1. NbIr₅Ga₄ (space group P4/mmm): SevenNet-l3i5 (machine-learned potential) atomic volume 14.8 A^3/atom
2. Fe₂CoPtNi₂ (space group P4mm): DFT-PBEsol atomic volume 11.6 A^3/atom
3. PdCuAg₅Au (space group Fmm2): DFT-PBEsol (remark: doubtful: it relaxed to a cell whose proportions differ from the given one's by over 8%) atomic volume 15.8 A^3/atom
4. KRb5Br6 (space group Cm): DFT (r2SCAN) atomic volume 40.6 A^3/atom
5. Ag₂Al (space group P2/m): PET-MAD-S 1.6 (machine-learned potential) atomic volume 16.5 A^3/atom
6. Ca₂Pd₂In (space group C2/c): DFT-PBEsol atomic volume 22.3 A^3/atom
7. WRh (space group P1̄): DFT (r2SCAN) atomic volume 14.6 A^3/atom
8. CoNiCuAl₂ (space group P3m1): vdW-DF2 atomic volume 14.4 A^3/atom
9. Li₃Ag₆Au₂ (space group C2/m): DFT (r2SCAN) atomic volume 16.5 A^3/atom
10. V₃CrPt₄ (space group I4/mmm): DFT (LDA) atomic volume 13.3 A^3/atom
11. K₂TeI₂Br₂ (space group Fmmm): TM atomic volume 37.2 A^3/atom
12. Y₃Rh₂Ag (space group P4/mmm): MACE-MPA-0 (machine-learned potential) atomic volume 21.8 A^3/atom
13. YCuSi (space group P6̄m2): PET-OMat-S (machine-learned potential) atomic volume 18.9 A^3/atom [experimental value: YCuSi (P63/mmc): volume 18.49 Å³/atom (diffraction)]
14. Zr₆SnGeSi₂ (space group Amm2): MACE-MPA-0 (machine-learned potential) atomic volume 19.9 A^3/atom
15. La6PtZn5 (space group Cmmm): SevenNet-0 (machine-learned potential) atomic volume 26.3 A^3/atom
16. Hf3Pt2NiAl3 (space group P-62m): OFR2 atomic volume 16.5 A^3/atom